Computed values

| compound | space group | case | lab value | method | volume [Å³ per atom] |
|---|---|---|---|---|---|
| AlBP<sub>2</sub> | P-3m1 | - | - | LDA | 14.4 |
| B1 sodium iodide | - | at 2 GPa | NaI (Fm-3m) at ambient pressure: volume 33.90 Å³/atom (diffraction) | r2SCAN | 30.5 |